r2SCAN+rVV10 gives PbPtF6 in R-3m, No. 166 a theoretical energy band gap of 2.39 eV.
Boltzmann equation in r2SCAN gives RbNb(PO4)2 in C2/c, No. 15 (temperature: 300) a κ_l,avg at T = 300 K (r²SCAN) of 1 W/(m·K), a worst-direction phonon thermal conductivity k_ph at 300 K (Boltzmann transport, r2SCAN) of 0.45 W/(m·K), an anisotropy factor κ_lat(max)/κ_lat(min) at T = 300 K from the BTE with the r2SCAN meta-GGA of 3.09, a r2SCAN BTE mode-averaged phonon linewidth normalized by frequency at 300 K of 6.8 % and a ratio of coherence conductivity κ_c to total lattice thermal conductivity κ_L at 300 K (BTE with the r2SCAN functional) of 38 %.
r2SCAN+rVV10 predicts that Na2LiAlF6 in R3, No. 146 has a minimum optical phonon frequency at q = 0 of 135 cm-1 and a highest zone-centre vibrational frequency including the LO shift of 703 cm-1.
DFT-r2SCAN gives KHg(CO3)F in P-6, No. 174 an optical dielectric constant calculated with r2SCAN of 2.93.
r2SCAN+rVV10 gives Pb2SnBrF5 in Cm a density of 7.30 g/cm³ and an atomisation energy per atom of 4.05 eV per atom.
r2SCAN+rVV10 predicts that Ca4SbBr5 in Immm, No. 71 has a formation energy of -2.01 eV per atom.
G0W0 from r2SCAN predicts that NaB5C in P4mm, No. 99 has a lowest direct E_g^QP (G0W0 from r2SCAN) of 2.58 eV and an energy of the minimum direct gap above E_g in r²SCAN-based G₀W₀ of 0.17 eV.
DFT-HSE06 gives K2NaSb in Cmcm a theoretical direct band gap of 0.83 eV, a density of 2.34 g/cm³ and an energy relative to competing phases of 51 meV atom⁻¹.
DFT-r2SCAN predicts that RbInClF3 in Cmcm, No. 63 has a theoretical Kane energy at the minimum direct band gap of 0.20 eV.
DFT-r2SCAN gives LuMgCd2 in Fm-3m, No. 225 a ρ(300 K) of 8.6 μΩ·cm.
r2SCAN+rVV10 predicts that InSb2Se4Cl in C2/m, No. 12 has a net magnetization of 0.00 μ_B/atom.
DFT-r2SCAN gives B3N in P-4m2, No. 115 a formation energy of -0.36 eV per atom.
DFT-HSE06 gives SrLuTcH6 in P63mc, No. 186 a theoretical direct band gap of 3.39 eV.
r2SCAN+rVV10 predicts that Sr3Ge2N2 in P21/m, No. 11 has a volume of 22.0 Å^3/atom. In the lab, it shows a volume of 22.34 Å³/atom (diffraction).
r2SCAN+rVV10 predicts that TlTe3 in Cmcm, No. 63 has a density of 6.84 g/cm³, an energy relative to competing phases of 80 meV atom⁻¹, an atomisation energy per atom of 2.53 eV per atom and an electronic density of states at the Fermi level N(E_F) of 0.43 per eV per atom.
DFT-r2SCAN predicts that LiBa2ScPb2 in P-4m2, No. 115 has a formation energy of -0.69 eV per atom.
DFT-r2SCAN predicts that Sb2O3 in Fd-3m has a density of 5.37 g/cm³, an energy relative to competing phases of -57 meV atom⁻¹ and an atomisation energy per atom of 4.13 eV per atom. Experiment gives it a density of 5.58 g/cm³ (senarmontite). Experiment gives Sb2O3 (phase not stated) a cohesive energy of 4.14 eV per atom (heats of formation).
HSE06+D3 predicts that NaLiTe in Pnma, No. 62 has a net magnetization of 0.00 μ_B/atom.
DFT-HSE06 predicts that NaLi2Sb in Fm-3m, No. 225 has a volume of 19.6 Å^3/atom.
r2SCAN+rVV10 predicts that PdSe2 in C2/c has a density of 7.16 g/cm³, an energy relative to competing phases of -47 meV atom⁻¹, an atomisation energy per atom of 3.61 eV per atom and an electronic density of states at the Fermi level N(E_F) of 0.04 per eV per atom. Experiment gives PdSe2 (distorted pyrite-type orthorhombic, Pbca) a density of 6.77 g/cm³.
DFT-r2SCAN gives YbGa in Cmcm a r2SCAN resistivity of a square wire of width 8 nm at 300 K of 33.8 μΩ·cm.
DFT-PBEsol gives Rh2Te3 in R-3c, No. 167 an αK_T (PBEsol, 300 K) of 2.26 MPa/K.
DFT-r2SCAN gives Os2O3Cl2 in Pmmm, No. 47 a formation energy of -0.78 eV per atom.
DFT-r2SCAN predicts that CsCl-type IrAl has a ρ_ph(300 K) along the best-conducting direction (r2SCAN) of 3.28 μΩ·cm, a r2SCAN electrical resistivity anisotropy ratio (max/min) of 1, a phonon contribution to the resistivity at 77 K (Ziman formula, r2SCAN meta-GGA) of 0.48 μΩ·cm, a temperature coefficient of the phonon-limited resistivity at 300 K in r2SCAN of 0.384 % per K, a Drude relaxation time at 300 K (r2SCAN) of 78.6 fs and a Drude plasma frequency calculated with r2SCAN of 4.36 eV.